Al<sub>4</sub>SbPAs<sub>2</sub> (No. 6), neutral arsenic self-interstitial (As<sub>i</sub>), 32-atom simulation cell by DFT-LDA → theoretical largest E<sub>g</sub> near the Fermi energy 0.477 eV, theoretical energy gap between occupied and unoccupied states 0.000 eV
1T-SnSe<sub>2</sub> by PBEsol+D3(BJ) → theoretical largest E<sub>g</sub> near the Fermi energy 0.233 eV, theoretical energy gap between occupied and unoccupied states 0.233 eV; vs observed: band gap 1.0 eV
MoWSe4 (P-3m1) by HSE06@PBE → theoretical largest E<sub>g</sub> near the Fermi energy 1.364 eV, theoretical energy gap between occupied and unoccupied states 1.364 eV; vs observed: Mo0.5W0.5Se2 (monolayer, P63/mmc): optical gap 1.57 eV (monolayer, 300 K, photoluminescence)
ScBiO<sub>2</sub>S (No. 187), neutral scandium-on-bismuth antisite defect (Sc<sub>Bi</sub>), 30-atom simulation cell by DFT-LDA → theoretical largest E<sub>g</sub> near the Fermi energy 1.777 eV, theoretical energy gap between occupied and unoccupied states 1.777 eV
GaAlPAs (No. 25) by PBE0@PBE → theoretical largest E<sub>g</sub> near the Fermi energy 2.491 eV, theoretical energy gap between occupied and unoccupied states 2.491 eV
W<sub>3</sub>MoSe<sub>6</sub>Te<sub>2</sub> (No. 6), neutral selenium-on-tellurium antisite defect (Se<sub>Te</sub>) (next to 3 W), 24-atom simulation cell by PBE0 → theoretical largest E<sub>g</sub> near the Fermi energy 1.950 eV, theoretical energy gap between occupied and unoccupied states 1.950 eV
Sr<sub>2</sub>CaF<sub>6</sub> (No. 164), neutral strontium-on-calcium antisite defect (Sr<sub>Ca</sub>), 36-atom simulation cell by PW91 → theoretical largest E<sub>g</sub> near the Fermi energy 7.372 eV, theoretical energy gap between occupied and unoccupied states 7.372 eV
HfZrGe2O8 (I-4), neutral Ge vacancy (site 2 of 2), 24-atom cell by GGA-PBE → theoretical largest E<sub>g</sub> near the Fermi energy 3.079 eV, theoretical energy gap between occupied and unoccupied states 0.424 eV